Computed values

Formula	Symmetry	Theory	Result	expt.
monoclinic europium borate	P2₁/c, #14	DFT (r2SCAN)	volume 12.1 Å³/atom	EuBO3 (P-1): volume 11.64 Å³/atom (diffraction)
monoclinic Cu(BF₄)F₂	P2₁/c, #14	hybrid DFT (HSE06)	calculated least direct gap 2.62 eV	-
monoclinic YBi₃O₆	P2/c, #13	r2SCAN+U	energy of formation -2.01 eV/atom	-
MoHg7P13	P-3	r2SCAN+rVV10	volume 21.8 Å³/atom	-